Computed values

Formula, Space group, Case, Functional, Remark, Result, measured
wurtz-stannite Cu2MgSiSe4, -, -, HSE06+D3, -, calculated minimum vertical gap between the valence and conduction bands 2.31 eV; calculated density 4.84 g cm⁻³; decomposition energy (negative if stable) 9 meV per atom, "density 4.676 g/cm³ (orthorhombic, single crystal, calculated from X-ray cell)"
Na4Mn3Sb2O10, P-1, -, "HSE06, on the structure from r2SCAN+U, of the electrons alone, at long wavelengths", -, birefringence magnitude 0.087; refractive index n 1.840, -
ZnFeSn2O6, P1, -, r2SCAN+U, without scattering by spins, "κph,a (300 K, r2SCAN+U BTE) 7.22 W/(m·K); r2SCAN+U phonon thermal conductivity in the b direction at 300 K from the Boltzmann transport equation 7.03 W/(m·K); r²SCAN+U Boltzmann transport lattice thermal conductivity κ_lat along [001] at 300 K 6.26 W/(m·K); r2SCAN+U Boltzmann-transport lattice thermal conductivity κl along the highest-κ direction at 300 K 7.43 W/(m·K); r2SCAN+U BTE mean phonon thermal conductivity at 300 K neglecting phonon-isotope scattering 6.67 W/(m·K)", -
Sc2Cu17, R-3m, -, DFT (r2SCAN), -, bulk modulus B0 141 GPa, -
Al11O15N, P1, -, DFT (r2SCAN), -, "lattice contribution to the thermal conductivity at 300 K, maximized over direction (Boltzmann equation, r2SCAN functional) 30.19 W/(m·K); lattice thermal conductivity enhancement on isotopic purification at 300 K (r2SCAN) 0.05 %", -
Zr3ZnO, Cmcm, -, "r2SCAN+rVV10, with independent particles", -, film extinction coefficient at 193 nm 1.75; film refractive index at 193 nm 1.44, -
Hf4MoN4, I4/m, -, "Ziman's formula (on r2SCAN's electron-phonon coupling, with PBEsol's spin-orbit correction)", -, (1/ρ)(dρ/dT) of the phonon-limited resistivity at 300 K in r2SCAN with any SOC correction 0.409 % per K, -
BaGdPd4Si4, P4/mmm, -, "Meep, on r2SCAN", -, image contrast of the mask's dense lines 96.3 %; mask-induced best-focus difference between two pitches 6.9 nm, -
barium metatantalate (BaTa2O6), P-31m, -, hybrid DFT (HSE06), -, magnetic moment per atom 0.00 μB per atom, -
Cu2SiSe3(021) slab, Cc, -, r2SCAN+rVV10, may be polar, surface energy σ 0.58 J m⁻², -
AgZn2InS4, I-42m, -, hybrid DFT (HSE06), -, "minimum direct CB1–CB2 splitting near the CBM (HSE06, up to 5 eV) 1.96 eV", -
K2PdBi2, Cmcm, -, r2SCAN+rVV10, -, magnetic moment per atom 0.00 μB per atom, -
O3-NaScO2, -, "temperature: 300, bands: hse06, carriers: electrons, doping: 19", "AMSET (r2SCAN's bands fitted to HSE06's, without spin-orbit coupling)", -, "Seebeck coefficient calculated with AMSET at 300 K and an electron concentration of 10¹⁹ cm⁻³ -366 uV/K; n-type PF_max at 300 K calculated with AMSET 21.9 μW/(cm K²); n-type PF_max at 300 K (AMSET, best axis) 25.4 μW/(cm K²); AMSET n-type PF_best/PF_worst at 300 K and the optimal doping for the best axis 1.7; maximum n-type thermoelectric figure of merit at 300 K for an assumed κL 0.47", -
AgIn5Se8, P-42m, -, r2SCAN with independent particles and HSE06's gap, -, polarization anisotropy of the absorption onset 0.30 eV; ε∞ (IPA) 7.08; theoretical maximum solar cell efficiency for a film 500 nm thick 27.7 %; abs. coeff. (589 nm) 4.82 per μm, -
NaP4N7, C2/c, "temperature: 300, mass of: Na, mass: 92.0", "Boltzmann equation in the hybrid HSE06, with Na's mass set to 92", -, "orientationally averaged κph at T = 300 K from the BTE with HSE06 force constants and an artificial mass for one element 12.83 W/(m·K); average isotopically pure lattice thermal conductivity at 300 K (BTE, HSE06, atomic mass of one element changed) 12.84 W/(m·K); mean frequency-normalised phonon broadening at 300 K from HSE06 Boltzmann transport with one element's atomic mass artificially changed 1.16 %; relative coherence contribution to the lattice thermal conductivity at 300 K (BTE, HSE06, mass of one element modified) 3.79 %; HSE06-BTE ratio of four-phonon to total scattering for heat-conducting modes at T = 300 K, with the mass of one atomic species altered 9.1 %; 50% heat accumulation mean free path Λ50 at 300 K from the Boltzmann transport equation (HSE06, mass substitution on one element) 16.2 nm", -
Ce3Pt3Sb4, I-43d, -, DFT (r2SCAN), -, "lattice contribution to the thermal conductivity at 300 K, maximized over direction (Boltzmann equation, r2SCAN functional) 2.23 W/(m·K)", -
MgGa2O4, P4122, -, hybrid DFT (HSE06), -, calculated minimum vertical gap between the valence and conduction bands 4.90 eV; calculated electronic band gap Eg with SOC included 4.76 eV, -
Ta5Se2, I4/mmm, -, optB86b-vdW, -, average volume per atom 18.8 Å3/atom, -
Zr2TiN, P63/mmc, -, DFT (r2SCAN), -, magnetic moment per atom 0.00 μB per atom, -
Zr5In2C3, R-3m, -, r2SCAN with the coupling to phonons, -, r2SCAN Sommerfeld coefficient 7.12 mJ/(mol K²), -
Y2Pd5Au5, C2/m, -, DFT (r2SCAN), -, shear modulus G 40 GPa; Young's modulus 110 GPa, -
TiNi4Zn3, Pmma, -, DFT (r2SCAN), -, vF (rms) 3.88 10⁵ m/s; intraband plasma frequency for a-axis polarisation 4.05 eV; b-axis plasma frequency 2.36 eV; c-axis plasma frequency 3.85 eV, -
ordered ZnTe0.5S0.5, I-42d, "temperature: 600, bands: hse06, carriers: holes, doping: 19", "derived from AMSET without the carriers' screening of phonons (r2SCAN's bands fitted to HSE06's, with spin-orbit coupling), and from the phonons' Boltzmann equation (r2SCAN+rVV10)", -, maximum p-type thermoelectric figure of merit at 600 K (κL scaled from 300 K) 0.088, -
vanadium aluminium carbide MAX phase, -, -, DFT (r2SCAN), -, E_f -0.59 eV/atom, "formation enthalpy -0.4879 eV/atom (298 K, from measured equilibrium temperature)"